When a (11-20)-oriented surface of FePt2Ni4 [R-3m] (5.3 Å thin film) is calculated with SevenNet-l3i5 (machine-learned potential), the surface energy σ is 1.91 J/m².

When ZnCdO2 [P4/mmm] is calculated with PBE+D3(BJ), the computed energy band gap is 0.00 eV.

When the (110) surface of MoB4 [Immm] (12.6 Å film) is calculated with PBEsol, the surface energy σ is 2.27 J/m².

When mercury indium selenide [C2] is calculated with PBEsol, the volume per atom is 28.3 A^3/atom. In the lab, HgIn2Se4 (I-4) shows a volume of 28.00 Å³/atom (diffraction).

We ran r2SCAN on černýite (copper cadmium tin sulfide) and found that its a-axis lattice constant is 5.581 Å and its unit-cell parameter c is 10.88 Å. In the lab, it shows a = 5.586 Å (298 K).

When a neutral Si-on-Ge antisite in Si2GeSn [P-4m2] (32-atom cell, from the pure elements) is calculated with MACE-MPA-0 (machine-learned potential), the formation enthalpy is 0.00 eV.

We ran PBEsol on a neutral vacant Si site (next to 5 Si and 5 W) in TaW2Si6 [C2/m] (relative to the pure elements, supercell of 27 atoms) and found that its formation enthalpy is 3.07 eV.

When Si3Ge5 [P-43m] is calculated with PBEsol, the transverse sound velocity vt of the polycrystalline aggregate is 3.568 km/s and the θD from elastic constants is 420.6 K.

When a (001)-oriented surface of Zr2N [P42/mnm] (4.9 Å thin film) is calculated with rev-vdW-DF2, the average DOS within approximately ±0.2 eV of the Fermi level is 0.960 states/eV per atom.

When a neutral N interstitial in Mo [Im-3m] (32-atom cell, from the pure elements) is calculated with r2SCAN, the formation enthalpy is 0.61 eV.

When InAl3As2Sb2 [Pm] is calculated with RPBE, the electron effective mass is 0.14 m₀.

We ran PBEsol on a (111)-oriented surface of cubic strontium fluoride (13.2 Å thin film) and found that its VBM depth below vacuum is 7.75 eV. Experimentally, SrF2 (Fm-3m) has an ionisation energy of 10.96 eV (printed as work function, Fermi energy plus half the gap).

When a neutral interstitial H atom in titanium nitride (cell size N_atoms = 32) is calculated with r2SCAN, the average DOS within approximately ±0.4 eV of the Fermi level is 0.389 states/eV per atom.

We ran PBE0 on hafnium titanate [I41/a] (remark: doubtful: it includes the strain energy of another functional's geometry) and found that its excess enthalpy over a mechanical mixture of P42/nmc HfO2 and P42/nmc TiO2 is -69.94 meV/atom.

We ran rev-vdW-DF2 on N replacing S (next to 3 Mo) in MoWS4 [P-6m2] ((0001)-oriented, in-plane biaxial strain of -1%, 1 of 16 sites doped) and found that its a-axis lattice constant is 3.119 Å, its unit-cell parameter c is 12.34 Å, its average bond length at the dopant site (3 nearest neighbors) is 1.996 Å and its change in cell volume per atom is -0.941 %.

We ran PBEsol on a neutral vacant Si site in FeSi-type osmium monosilicide (cell size N_atoms = 32) and found that its mean radial displacement of the defect's first coordination shell (positive outward) is -0.020 Å and its maximum host-atom displacement is 0.117 Å.

When InGaAlN3 [P21] is calculated with PET-OMat-S (machine-learned potential), the min. optical phonon freq. at Γ (imag. as negative) is 119.2 1/cm.

When CdSbS2Cl [Pnma] is calculated with PBE, the volume per atom is 24.4 A^3/atom. In experiments on it, the volume is 23.80 Å³/atom (293 K, diffraction).

We ran LDA on a (10-10)-oriented surface of silicon carbide [P63/mmc] (7.4 Å thin film) and found that its work function is 6.15 eV. In the lab, SiC (phase not stated) shows a work function of 3.5 eV (effective Richardson value, thermionic emission).

We ran PBE on a sheet of HfTiTe4 and found that its mean nearest-neighbor separation is 2.819 Å, its separation of the outermost nuclei along the surface normal is 3.563 Å, its a-axis lattice constant is 3.856 Å, its b-axis lattice constant is 6.717 Å and its average distance between Te and its 3 nearest neighbours is 2.842 Å.

When YSc4AlN6 [Pm] is calculated with PBEsol, the volume per atom is 11.3 A^3/atom.

We ran r2SCAN+D3(BJ) on a sheet of PbZnTe2 [P63mc] (1 layer thick) (remark: doubtful) and found that its electron affinity χ is 3.90 eV.

When LaNbGe3 [P63/mmc] is calculated with SevenNet-0 (machine-learned potential), the GH is 28.16 GPa, the Young's modulus E in the Hill approximation is 76.89 GPa, the elastic tensor component C11 is 168.7 GPa, the elastic tensor component C12 is 85.11 GPa, the elastic tensor component C13 is 61.90 GPa and the elastic tensor component C33 is 121.7 GPa.

When a neutral W vacancy in WMoO6 [P4cc] (32-atom cell) is calculated with PBE+rVV10L, the net spin magnetic moment per cell is 5.998 Bohr magnetons and the max. atomic spin moment ms is 1.264 Bohr magnetons.